{"compound": "Heusler AgAuZn2", "method": "r2SCAN", "volume per atom [Å³/atom]": 15.5, "experiment": "volume = 15.60 Å³/atom (diffraction)"}
{"compound": "Ti16Ge8O47Te", "space_group": "No. 1", "system": "spin-paired calculation", "method": "HSE06", "volume per atom [Å³/atom]": 19.8}
{"compound": "hafnium carbide (HfC)", "space_group": "No. 194", "method": "r2SCAN", "volume per atom [Å³/atom]": 12.9}
{"compound": "MgAu2P2S6", "space_group": "C2/m", "method": "r2SCANh", "volume per atom [Å³/atom]": 23.8}
{"compound": "Sc6Nb3C8", "space_group": "P-31m", "method": "PBEsol", "volume per atom [Å³/atom]": 12.5}
{"compound": "magnesium tin oxide (MgSnO3)", "space_group": "No. 163", "method": "r2SCAN", "volume per atom [Å³/atom]": 11.4}
{"compound": "strontium platinum oxide (SrPtO3)", "space_group": "No. 62", "method": "r2SCAN", "volume per atom [Å³/atom]": 12.5}
{"compound": "zinc indium titanium oxide (ZnIn2TiO6)", "space_group": "No. 73", "method": "HSE06", "volume per atom [Å³/atom]": 11.8}
{"compound": "magnesium zinc fluoride (MgZn2F6)", "space_group": "No. 136", "method": "PBEsol", "volume per atom [Å³/atom]": 11.4}
{"compound": "KY3Si4", "space_group": "Pmmn", "method": "r2SCAN", "volume per atom [Å³/atom]": 23.7}
{"compound": "SiB4CP4", "space_group": "Cm", "method": "r2SCAN+rVV10", "volume per atom [Å³/atom]": 11.4}
{"compound": "Al3GeP2", "space_group": "No. 119", "method": "r2SCAN", "volume per atom [Å³/atom]": 21.5}
{"compound": "Sc-Fe compound ScFe2", "space_group": "No. 227", "method": "r2SCAN", "volume per atom [Å³/atom]": 14.5, "experiment": "volume = 14.53 Å³/atom (diffraction)"}
{"compound": "calcium magnesium aluminum carbide (CaMgAl4C4)", "space_group": "No. 164", "method": "r2SCAN", "volume per atom [Å³/atom]": 12.2}
{"compound": "Ca3V17O20", "space_group": "C2/m", "method": "r2SCAN+U", "volume per atom [Å³/atom]": 10.6}
{"compound": "ordered Cs0.25Rb0.75LuHfO4", "space_group": "No. 12", "method": "r2SCAN", "volume per atom [Å³/atom]": 18.6}
{"compound": "Tl2Se2O7", "space_group": "No. 15", "method": "r2SCAN+rVV10", "volume per atom [Å³/atom]": 17.1}
{"compound": "rock-salt SrO", "space_group": "Fm-3m", "method": "r2SCANh", "volume per atom [Å³/atom]": 17.1, "experiment": "volume = 17.01 Å³/atom (diffraction)"}
{"compound": "LiCu2PSe4", "space_group": "No. 82", "method": "HSE06+D3", "volume per atom [Å³/atom]": 20.0}
{"compound": "Hf-Al compound HfAl2", "space_group": "No. 227", "method": "r2SCAN", "volume per atom [Å³/atom]": 17.1}
{"compound": "palladium selenide (Pd33Se4)", "space_group": "No. 65", "method": "r2SCAN+rVV10", "volume per atom [Å³/atom]": 16.5}
{"compound": "copper cadmium zinc telluride (CuCdZnTe3)", "space_group": "No. 12", "method": "r2SCAN+rVV10", "volume per atom [Å³/atom]": 28.0}
{"compound": "LaBi6SbS12", "space_group": "No. 11", "method": "r2SCAN+rVV10", "volume per atom [Å³/atom]": 25.1}
{"compound": "Ti2Nb3S2", "space_group": "I4/mmm", "method": "r2SCAN", "volume per atom [Å³/atom]": 17.2}